Simulation summary

LAK run on NbPtAg3Pd (space group P1) finished: calculated band gap = 0.0 eV
r2SCAN run on CuAl2-type Cr2B finished: calculated band gap = 0.0 eV [experiment: band gap = 0 eV (tetragonal, metallic, no gap)]
PBEsol run on hexagonal BaTiSe3, +2% uniaxial strain along [0001], other dimensions held finished: calculated band gap = 0.0 eV [experiment: unstrained BaTiSe3 (P63/mmc): band gap = 0.2 eV (polarised FTIR transmission)]
r2SCAN run on Cs2NiRhS4 (space group P2/c) finished: calculated band gap = 0.0 eV